DFT results

Formula  Symmetry  System  Theory  V/N [Å³/atom]  experiment
Ca2RuSnO6  I4/m  -  SevenNet-0 (machine-learned potential)  13  -
BST50  Imm2  +0.75% (001) biaxial strain  MACE-MPA-0 (machine-learned potential)  13  -
CSi7  R3  -  PBE  16  -
K2PtC2  P-3m1  -  PBEsol  23  -
AlGa4As5  R3m  -  GFN1-xTB (tight binding)  24  -
Ga4PAs2Sb  Amm2  -  PBE  25  -
Ga3InO6  Cm  -  SevenNet-l3i5 (machine-learned potential)  12  -
NbWMoSi6  Fmm2  -  PBEsol  14  -
PbLaAlO4  I4mm  -  PBEsol  13  -
Si2O3H2  R-3  +2.4% uniaxial strain along [0001]  r²SCAN+D3(BJ)  12  unstrained Si2O3H2 (R-3): volume = 12.80 Å³/atom (29 K, diffraction)
elemental silver  C2/m  +1.2% (001) biaxial strain  SCC-DFTB (tight binding)  19  unstrained Ag (Fm-3m): volume = 16.87 Å³/atom (diffraction)
Ge2TeSe  Pmc2_1  uniaxially strained by -1.2% along [100]  rev-vdW-DF2  26  -
vacancy-ordered double perovskite cesium hexachlorostannate(IV)  -  -0.75% (001) biaxial strain  PET-MAD-S 1.6 (machine-learned potential)  32  unstrained Cs2SnCl6 (Fm-3m): volume = 30.97 Å³/atom (diffraction)
BiAlO3  R3m  -  PET-OMat-S (machine-learned potential)  12  -
Sn9Si3O16  C222  -3% (001) biaxial strain  r²SCAN  14  -
Zn2SSe  P3m1  -  PBE  22  -
CdHgZnTe3  Imm2  -  CHGNet 0.3.0 (machine-learned potential)  34  -
h-scandium mononitride  -  -  PBEsol  13  ScN (Fm-3m): volume = 10.94 Å³/atom (diffraction)
CaSrTi2O6  P4/mmm  -  PBE  12  -
IrSnO4  Cmmm  +3% (100) biaxial strain  PBE  13  -
CuInSn2O6  Pmm2  -2.4% uniaxial strain along [001]  PBEsol  14  -
AuPd  P63/mmc  -  PBEsol  19  -
Pb2ZrTiO6  Pmm2  -  PBEsol  14  -
InGaAl2Sb4  Pm  uniaxially strained by -0.5% along [001]  PBEsol  30  -
Al3BN4  P-43m  +3.6% biaxial strain in the (001) plane  r²SCAN  10  -
Ga5AlN6  P31m  +3% biaxial strain in the (0001) plane  PET-OMat-S (machine-learned potential)  12  -
In5AlP5As  P3m1  uniaxially strained by +2.4% along [1-100]  GFN1-xTB (tight binding)  26  -
YIn2AlN4  I-4m2  -  PET-MAD-S 1.6 (machine-learned potential)  12  -
Ge3Si5  Cmm2  +1.6% uniaxial strain along [010]  PBEsol  21  -
Bi2TiAlO6  P4/mmm  -  PBE  12  -
Cd2SSe  P3m1  -3% (0001) biaxial strain  PBE  27  -
LiMnVF6  P4_2nm  -2.25% (110) biaxial strain  r²SCAN  11  unstrained LiMnVF6 (P42nm): volume = 11.72 Å³/atom (293 K, diffraction)